We ran PBEsol, Reuss's bound at 300 K on SrPtP in P63/mmc and found that its bulk modulus in the Reuss approximation at 300 K calculated with the PBEsol functional is 84 GPa. We ran PBEsol, Reuss's bound at 300 K on the titanium rhenium boride Ti₂ReB₂ in P4/mbm and found that its bulk modulus in the Reuss approximation at 300 K calculated with the PBEsol functional is 258 GPa. We ran PBEsol, Reuss's bound at 300 K on Fe4GaB4 in Immm and found that its bulk modulus in the Reuss approximation at 300 K calculated with the PBEsol functional is 235.4 GPa. We ran PBEsol, Reuss's bound at 300 K on LuNbC2 in R-3m and found that its bulk modulus in the Reuss approximation at 300 K calculated with the PBEsol functional is 219.4 GPa. When HfTi4Ta in P6/mmm is calculated with PBEsol, Reuss's bound at 300 K, the bulk modulus in the Reuss approximation at 300 K calculated with the PBEsol functional is 129 GPa. When skutterudite LaOs₄P₁₂ is calculated with PBEsol, Reuss's bound at 300 K, the bulk modulus in the Reuss approximation at 300 K calculated with the PBEsol functional is 182.8 GPa. Measurements on it find a bulk modulus of 190 GPa (powder, high-pressure synchrotron XRD). When rocksalt SeTb is calculated with PBEsol, Reuss's bound at 300 K, the bulk modulus in the Reuss approximation at 300 K calculated with the PBEsol functional is 85.7 GPa. We ran PBEsol, Reuss's bound at 300 K on the Y-Hg-Tl-Pb compound YHgTlPb in Pmmm and found that its bulk modulus in the Reuss approximation at 300 K calculated with the PBEsol functional is 56 GPa. We ran PBEsol, Reuss's bound at 300 K on the zirconium palladium phosphide ZrPdP in Pnma and found that its bulk modulus in the Reuss approximation at 300 K calculated with the PBEsol functional is 178.3 GPa. We ran PBEsol, Reuss's bound at 300 K on the yttrium beryllium aluminum phosphide YBe₄Al₄P₈ in P3̄m1 and found that its bulk modulus in the Reuss approximation at 300 K calculated with the PBEsol functional is 85.3 GPa. We ran PBEsol, Reuss's bound at 300 K on Li2MnZr2Br12 in P-31m and found that its bulk modulus in the Reuss approximation at 300 K calculated with the PBEsol functional is 11.6 GPa. When B2 TmMg in Pm-3m is calculated with PBEsol, Reuss's bound at 300 K, the bulk modulus in the Reuss approximation at 300 K calculated with the PBEsol functional is 44 GPa.